First-principles data

1. CdSiO₃ [No. 148]: r²SCAN+rVV10 V/N 10.3 Å^3/atom; vs expt.: CdSiO3 (P21/c): volume 12.62 Å³/atom (293 K, diffraction)
2. CuSrN [No. 131]: MACE-MPA-0 (machine-learned potential) V/N 17.6 Å^3/atom; vs expt.: CuSrN (Pnma): volume 17.92 Å³/atom (diffraction)
3. Cu₃Rh₂ [No. 12]: GGA-PBEsol cell parameter a 4.540 Å, lattice constant b 2.620 Å, unit-cell parameter c 10.54 Å, ρ_calc 10.62 g/cm^3, ⟨d_NN⟩ 2.547 Å, average distance from Rh to its 12 nearest neighbors 2.627 Å
4. Ag₅Cd [No. 216]: HISS density of states within about 0.2 eV of the Fermi energy 0.303 states/eV per atom
5. CoTlCl₃ [No. 194], (10-10)-plane biaxial strain: -0.8%: r²SCAN (remark: doubtful: the cells may be in different spin or electronic states, so their differences needn't come from the stated change) lowest zone-centre optic mode frequency (negative when imaginary) -293.3 1/cm
6. PtY₂N₂ [No. 139]: AM05 density of states within about 0.2 eV of the Fermi energy 0.142 states/eV per atom
7. GaIn₃P₃Sb [No. 25]: r²SCAN ΔE_f -0.31 eV per atom
8. SnBe₂GeP₂As₂ [No. 5]: HSE V/N 19.7 Å^3/atom